Simulation summary

hexagonal W₄AlC₃ [#194] / PET-OMAD-S (machine-learned potential) / stiffness matrix element C44: 120.6 GPa
tetragonal Hg₂ZnSe₃ [#119] / PBEsol (remark: doubtful) / stiffness matrix element C44: 24.96 GPa / isotropic Poisson ratio (VRH): 0.361 / longitudinal wave speed cL in a polycrystal: 3.269 km s⁻¹ / vt (polycrystal): 1.524 km s⁻¹ / Debye temperature ΘD from the average sound velocity: 171.0 K
trigonal Hg₂Cd₂S₃Se [#156] / PBE / stiffness matrix element C44: 13.11 GPa / isotropic Poisson ratio (VRH): 0.358 / longitudinal wave speed cL in a polycrystal: 3.394 km s⁻¹ / vt (polycrystal): 1.594 km s⁻¹ / Debye temperature ΘD from the average sound velocity: 177.0 K
hexagonal Mo₂AsP [#187] / MACE-MPA-0 (machine-learned potential) / stiffness matrix element C44: 142.3 GPa / isotropic Poisson ratio (VRH): 0.253 / longitudinal wave speed cL in a polycrystal: 6.828 km s⁻¹ / vt (polycrystal): 3.929 km s⁻¹ / Debye temperature ΘD from the average sound velocity: 527.6 K
tetragonal Fe₃Co₂Ni [#123] / MACE-MPA-0 (machine-learned potential) / stiffness matrix element C44: 132.3 GPa
tetragonal In₂AlAs₃ [#119] / PET-OMat-S (machine-learned potential) / stiffness matrix element C44: 38.30 GPa / isotropic Poisson ratio (VRH): 0.271 / HV (empirical estimate): 4.393 GPa / longitudinal wave speed cL in a polycrystal: 4.366 km s⁻¹ / vt (polycrystal): 2.447 km s⁻¹ / Debye temperature ΘD from the average sound velocity: 268.9 K
hexagonal ThCu₂ [#191] / PET-OMat-S (machine-learned potential) / stiffness matrix element C44: 21.93 GPa / isotropic Poisson ratio (VRH): 0.377 / longitudinal wave speed cL in a polycrystal: 3.535 km s⁻¹ / vt (polycrystal): 1.569 km s⁻¹ / Debye temperature ΘD from the average sound velocity: 196.3 K
cinnabar (mercury sulfide) / PET-OMat-S (machine-learned potential) / stiffness matrix element C44: 9.44 GPa / isotropic Poisson ratio (VRH): 0.163 / longitudinal wave speed cL in a polycrystal: 1.611 km s⁻¹ / vt (polycrystal): 1.022 km s⁻¹ / Debye temperature ΘD from the average sound velocity: 110.5 K; vs measured: C44 21.4 GPa (cinnabar, single crystal), longitudinal speed of sound 2.4 km/s (cinnabar), transverse speed of sound 1.27 km/s (cinnabar); HgS (phase not stated): Debye temperature 152 K (calorimetric, extrapolated to 0 K)
rhombohedral VTaCSi [#160] / MACE-MPA-0 (machine-learned potential) / stiffness matrix element C44: 27.89 GPa / isotropic Poisson ratio (VRH): 0.377 / longitudinal wave speed cL in a polycrystal: 5.247 km s⁻¹ / vt (polycrystal): 2.331 km s⁻¹ / Debye temperature ΘD from the average sound velocity: 333.0 K
hcp Al [P63/mmc] / EAM (force field) / stiffness matrix element C44: 24.80 GPa / isotropic Poisson ratio (VRH): 0.330 / longitudinal wave speed cL in a polycrystal: 6.786 km s⁻¹ / vt (polycrystal): 3.417 km s⁻¹ / Debye temperature ΘD from the average sound velocity: 445.6 K; vs measured: Al (Fm-3m): Poisson's ratio 0.33 (cast), longitudinal speed of sound 6300 m/s (typical value), transverse speed of sound 3000 m/s, Debye temperature 385 K (calorimetric)
Pd [Fm-3m] / PBEsol / stiffness matrix element C44: 84.20 GPa; vs measured: C44 71.7 GPa (at room temperature, on a single crystal)
wurtzite aluminum arsenide, in the unit cell of GaAs / PET-OMat-S (machine-learned potential) / stiffness matrix element C44: 34.88 GPa / isotropic Poisson ratio (VRH): 0.241 / longitudinal wave speed cL in a polycrystal: 5.813 km s⁻¹ / vt (polycrystal): 3.397 km s⁻¹ / Debye temperature ΘD from the average sound velocity: 389.8 K; vs measured: unstrained AlAs (F-43m): longitudinal speed of sound 5.7 km/s (approximate, derived from GaAs/AlAs superlattice line frequencies with elastic model, along growth axis, Raman folded acoustic phonons); unstrained AlAs (sphalerite, F-43m): Debye temperature 417 K; unstrained AlAs (zincblende, F-43m): Poisson's ratio 0.3
B1 zinc telluride / PBE / stiffness matrix element C44: 17.30 GPa / isotropic Poisson ratio (VRH): 0.333 / longitudinal wave speed cL in a polycrystal: 3.505 km s⁻¹ / vt (polycrystal): 1.754 km s⁻¹ / Debye temperature ΘD from the average sound velocity: 203.6 K; vs measured: ZnTe (F-43m): Poisson's ratio 0.3 (isotropic average of measured elastic constants), longitudinal speed of sound 3.8 km/s (298 K), Debye temperature 225 K (from low-temperature elastic constants, on a single crystal)
trigonal Cd₄S₂SeTe [#156] / PET-OMat-S (machine-learned potential) / stiffness matrix element C44: 12.63 GPa / isotropic Poisson ratio (VRH): 0.350 / longitudinal wave speed cL in a polycrystal: 3.574 km s⁻¹ / vt (polycrystal): 1.716 km s⁻¹ / Debye temperature ΘD from the average sound velocity: 185.9 K
tetragonal LaB₅P [#99] / MACE-MPA-0 (machine-learned potential) / stiffness matrix element C44: 33.65 GPa / isotropic Poisson ratio (VRH): 0.327 / longitudinal wave speed cL in a polycrystal: 7.706 km s⁻¹ / vt (polycrystal): 3.912 km s⁻¹ / Debye temperature ΘD from the average sound velocity: 571.8 K
rhombohedral SnPbSi₆ [#160] / PBE / stiffness matrix element C44: 35.77 GPa / isotropic Poisson ratio (VRH): 0.245 / longitudinal wave speed cL in a polycrystal: 5.288 km s⁻¹ / vt (polycrystal): 3.074 km s⁻¹ / Debye temperature ΘD from the average sound velocity: 350.6 K
rhombohedral AlB₃N₂P₂ [#160] / MACE-MPA-0 (machine-learned potential) / stiffness matrix element C44: 82.80 GPa
tetragonal FePdNi₆ [#123] / EAM (force field) / stiffness matrix element C44: 103.2 GPa / isotropic Poisson ratio (VRH): 0.317 / longitudinal wave speed cL in a polycrystal: 5.167 km s⁻¹ / vt (polycrystal): 2.676 km s⁻¹ / Debye temperature ΘD from the average sound velocity: 394.6 K
rhombohedral Zr₃Si₃N₈ [#166] / PET-OMat-S (machine-learned potential) / stiffness matrix element C44: 105.1 GPa / isotropic Poisson ratio (VRH): 0.284 / longitudinal wave speed cL in a polycrystal: 8.604 km s⁻¹ / vt (polycrystal): 4.724 km s⁻¹ / Debye temperature ΘD from the average sound velocity: 700.8 K
tetragonal ZrVN₂ [#123] / MACE-MPA-0 (machine-learned potential) (remark: not the ground state) / stiffness matrix element C44: 82.00 GPa / isotropic Poisson ratio (VRH): 0.309 / longitudinal wave speed cL in a polycrystal: 7.447 km s⁻¹ / vt (polycrystal): 3.916 km s⁻¹ / Debye temperature ΘD from the average sound velocity: 590.6 K
tetragonal Ga₃SbAs₂ [#119] / PBE (remark: doubtful) / stiffness matrix element C44: 43.19 GPa / isotropic Poisson ratio (VRH): 0.239 / HV (empirical estimate): 5.152 GPa / longitudinal wave speed cL in a polycrystal: 4.394 km s⁻¹ / vt (polycrystal): 2.573 km s⁻¹ / Debye temperature ΘD from the average sound velocity: 287.4 K
tetragonal BaCaW₂S₆ [#123] / SevenNet-l3i5 (machine-learned potential) / stiffness matrix element C44: 14.20 GPa / isotropic Poisson ratio (VRH): 0.385 / longitudinal wave speed cL in a polycrystal: 4.803 km s⁻¹ / vt (polycrystal): 2.075 km s⁻¹ / Debye temperature ΘD from the average sound velocity: 248.5 K
tetragonal Mg₂CuZnO₄ [#99] / SevenNet-l3i5 (machine-learned potential) / stiffness matrix element C44: 84.69 GPa
AuMgPt4 [P-6] / SevenNet-0 (machine-learned potential) / stiffness matrix element C44: 28.44 GPa / isotropic Poisson ratio (VRH): 0.412 / longitudinal wave speed cL in a polycrystal: 3.638 km s⁻¹ / vt (polycrystal): 1.410 km s⁻¹ / Debye temperature ΘD from the average sound velocity: 188.4 K